First-principles data

SiO2 [P6222], +1.5% biaxial strain in the (0001) plane, other dimensions held
functional: PET-OMat-S (machine-learned potential)
remark: without LO-TO splitting
highest optical phonon frequency at Γ: 1131 cm-1
experiment: unstrained SiO2 (P42/mnm): highest zone-centre phonon = 966.2 cm⁻¹ (Raman)

MnCo3 [P-6m2]
functional: MACE-MPA-0 (machine-learned potential)
remark: without LO-TO splitting
highest optical phonon frequency at Γ: 188 cm-1

zinc-blende GaSb [F-43m]
functional: DFT-r2SCAN
remark: without LO-TO splitting
highest optical phonon frequency at Γ: 223 cm-1
experiment: highest zone-centre phonon = 225.6 cm⁻¹ (zinc blende, Raman scattering)

CaZn2P2 [#164], biaxial ε∥ = -3%, (10-10) plane
functional: MACE-MPA-0+D3(BJ) (machine-learned potential)
remark: without LO-TO splitting
highest optical phonon frequency at Γ: 318 cm-1